Computed values

[r²SCAN+rVV10] HfTi2Fe6Si3 (132) [Immm, #71]: semilocal IP = 4.45 eV, EA (semi-local DFT) = 3.69 eV
[DFT-HSE06] Cd30SnSe22S10 [Cm, #8]: calculated minimum direct band gap = 1.38 eV
[DFT-r2SCAN] B2CS [I-42d, #122]: K0 = 220 GPa
[r²SCAN+rVV10] Cs7SiAs7SeS14 [P1, #1]: K0 = 14 GPa
[DFT-r2SCAN] Mn4Rh3Te4 [I-42m, #121]: K0 = 90 GPa
[DFT-r2SCAN] CaSb2Te4 [R-3m, #166], temperature: 300, doping: 20: calculated bandgap including spin-orbit coupling (negative if the bands overlap) = 0.35 eV
[DFT-r2SCAN] double perovskite La2MgIrO6: crystal density = 7.88 g/cm3, E_compound − E_competing phases = -17 meV/atom, cohesive energy Ec = 6.15 eV per atom
[DFT-r2SCAN] RbCuAu4 (010) [Cmmm, #65]: surface energy γ = 0.75 J m⁻²
[DFT-r2SCAN] Mg3In2P4 [P-42c]: total magnetic moment per atom = 0.00 Bohr magnetons per atom
[DFT-HSE06] Mn6TiO8 [Fm-3m, #225]: total magnetic moment per atom = 0.00 Bohr magnetons per atom
[DFT-r2SCAN] CsTaF6 [R-3, #148]: self-trapped hole (STH) binding energy = 2.11 eV, separation between the STH level and the top of the valence band = 4.86 eV
[DFT-r2SCAN] ZrCo2Ge2 [I4/mmm, #139]: average volume per atom = 14.5 Å³ per atom
[PBEsol, at the ground state's structure] CaLaAlSiN4 [I-4, #82]: Ce(III) 5d level depth below EC (est.) = 0.62 eV
[r²SCAN+rVV10] ordered W0.5Mo0.5S2 [Pnma, #62]: calculated minimum direct band gap = 1.34 eV, calculated Eg^SOC = 1.05 eV; vs experiment: W0.5Mo0.5S2 (alloy, P63/mmc): smallest direct gap 1.86 eV (300 K, A exciton transition energy, exciton binding not added); W0.5Mo0.5S2 (alloy, P63/mmc): band gap 1.4 eV (photoluminescence at ambient conditions)
[r²SCAN+rVV10] ordered TaTe0.25S1.75 [P3m1, #156]: crystal density = 7.19 g/cm3, E_compound − E_competing phases = 77 meV/atom, cohesive energy Ec = 5.86 eV per atom, D(EF) = 0.41 per eV per atom
[DFT-PBEsol] Hf3P2S2 [Cmmm, #65]: K0 = 108 GPa